Computed values

crystal & symmetry & method & result & experiment \\
\hline
GdAs & Fm-3m & HSE06+D3 & Gd spin moment 7.04 μB & - \\
GdO$_4$V & I4$_1$/amd & PBE+U & Gd spin moment 6.83 μB & - \\
Ba$_2$GdInTe$_5$ & Cmc2$_1$ & BEEF-vdW & Gd spin moment 6.90 μB & - \\
GdCd4O(BO3)3 & Cm & rev-vdW-DF2 & Gd spin moment 6.78 μB & - \\
AgGdGe & P$\bar{6}$2m & r2SCAN+rVV10 & Gd spin moment 7.09 μB & - \\
GdRh$_2$Si$_2$ & I4/mmm & r²SCAN & Gd spin moment 7.14 μB & - \\
GdIr2 & Fd-3m & rev-vdW-DF2 & Gd spin moment 6.97 μB & - \\
Ga$_5$Gd$_3$O$_{12}$ garnet & - & LDA & Gd spin moment 6.80 μB & - \\
GdPd & Cmcm & RPBE & Gd spin moment 6.98 μB & - \\
GdRu$_2$ & P6$_3$/mmc & rev-vdW-DF2 & Gd spin moment 6.97 μB; Ru spin moment 0.13 μB & - \\
Gd$_2$O$_3$ & Ia$\bar{3}$ & HSE06+D3 & Gd spin moment 6.87 μB & - \\
rock-salt GdN & - & r2SCAN0 & Gd spin moment 6.97 μB & GdN (Fm-3m): ordered moment = 7 μB (film, 79.4 nm, for Gd, SQUID saturation magnetisation) \\
AlGdO$_3$ perovskite & Pnma & optB86b-vdW & Gd spin moment 6.80 μB & ordered moment = 6.1 μB (for Gd, below 0.83 of the Néel temperature, neutron diffraction) \\
green phase BaCuGd$_2$O$_5$ & - & HSE06 & Gd spin moment 6.88 μB; Cu spin moment 0.71 μB & - \\
Al$_2$Gd & Fd$\bar{3}$m & rVV10 & Gd spin moment 7.15 μB & - \\
GdPd$_3$ & Pm$\bar{3}$m & LDA & Gd spin moment 6.91 μB & - \\
GdPt$_2$ & Fd$\bar{3}$m & AM05 & Gd spin moment 6.93 μB & - \\
hcp Gd & P63/mmc & optB88-vdW & Gd spin moment 7.22 μB & ordered moment = 6.44 μB (single crystal, for Gd, local 4f moment by spin density integration, below saturation at unstated measurement temperature, excludes conduction electron polarization, polarized neutron diffraction) \\
GdPt & Pnma & r2SCAN+D4 & Gd spin moment 7.08 μB & - \\
GdAg2 & I4/mmm & B3LYP & Gd spin moment 7.13 μB & - \\
GdIn$_3$ & Pm$\bar{3}$m & PBE0 & Gd spin moment 7.19 μB & - \\
GdPdBi & F-43m & BEEF-vdW & Gd spin moment 6.94 μB & - \\
orthorhombic GdO$_3$Sc & - & LDA & Gd spin moment 6.75 μB & - \\
C15 GdFe2 & Fd-3m & HSEsol & Gd spin moment 7.74 μB; Fe spin moment 2.90 μB & - \\